| Compound | Symmetry | Case | Functional | Remark | Result | measured |
|---|---|---|---|---|---|---|
| NaCl-type tin selenide | - | In_Sn, 1 in 16 | DFT (LDA) | doubtful | net μ_spin per cell 0.012 Bohr magnetons; maximum site-projected spin moment 0.002 Bohr magnetons | - |
| t-zirconia | - | - | HSE06@PBE | - | calculated max. energy gap near EF 6.084 eV; calculated energy gap between occupied and unoccupied states 6.084 eV | band gap = 5.8 eV (tetragonal) |
| Al2O3 | R-3 | (11-20) surface, 9.6 Å film | PBE0@PBE | - | calculated minimum direct energy gap 6.222 eV | bulk Al2O3 (hR10, R-3c): band gap = 8.7 eV (ceramic, >99% purity) |
| (0 0 1)-oriented rock salt magnesium oxide surface | - | 17.0 Å film | DFT-PBE | - | avg. NN distance rNN 2.121 Å; film thickness (nucleus to nucleus) 14.94 Å; shortest interatomic distance 2.106 Å | - |
| (0 1 0)-oriented Zn3SSeTe surface | #8 | 6.1 Å film | DFT (LDA) | doubtful: it includes the strain energy of another functional's geometry | specific surface energy 0.57 J m⁻² | - |
| Sn2Hf3GeSi2O16 | Pmm2 | - | DFT-PBE | - | electron effective mass m* 0.34 m_0 | - |
| NiPd2PtSi4 | #6 | neutral V_Pd (next to 2 Pd, 2 Pt and 6 Si), 32-atom cell | DFT-r2SCAN | - | electronic density of states near the Fermi level (within about 0.4 eV) 0.271 states/eV per atom | - |
| cesium hexafluorobismuthate (CsBiF6) | #148 | (11-20) slab, 4.1 Å film | PBE+D3(BJ) | - | ionization potential (IP) 9.36 eV | - |
| W2Si3Ge | Amm2 | - | MACE-MPA-0 (machine-learned potential) | - | formation energy per atom -0.24 eV atom⁻¹ | - |
| (1 1 0)-oriented NaSi2N3 surface | #36 | 9.5 Å film | revTPSS | doubtful: it includes the strain energy of another functional's geometry | specific surface energy 1.44 J m⁻² | - |
| (1 0 0)-oriented LaSiGeTaO8 surface | #119 | 3.5 Å film | DFT-PBEsol | - | specific surface energy 0.90 J m⁻² | - |
| niobium pentoxide (Nb2O5) | #12 | - | PBE0@PBE | - | calculated bandgap 5.15 eV | Nb2O5 (Pbam): band gap = 3.35 eV (powder, diffuse reflectance) |
| Ti2ZrC3 | #164 | neutral V_C (next to 3 Ti and 3 Zr), 24-atom cell, from the pure elements | DFT-PBE | - | ΔEf 0.98 eV | - |
| lithium chloride (LiCl) | #71 | Se_Cl, under +1.6% of biaxial strain in the (110) plane, 1 in 16 | PBE0@PBE | - | calculated max. energy gap near EF 4.657 eV; calculated energy gap between occupied and unoccupied states 2.200 eV; net μ_spin per cell 1 Bohr magnetons; maximum site-projected spin moment 0.330 Bohr magnetons | undoped LiCl (phase not stated): band gap = 9.4 eV (minimum gap) |
| (0 1 0)-oriented SnSi2Ge3 surface | #44 | 12.3 Å film, hydrogen-capped | HSE06@PBE | - | E_vac − E_CBM 3.35 eV | - |
| HfZrN2 | P-6m2 | (11-20) surface, 4.8 Å film | DFT-r2SCAN | - | calculated bandgap 0.00 eV | - |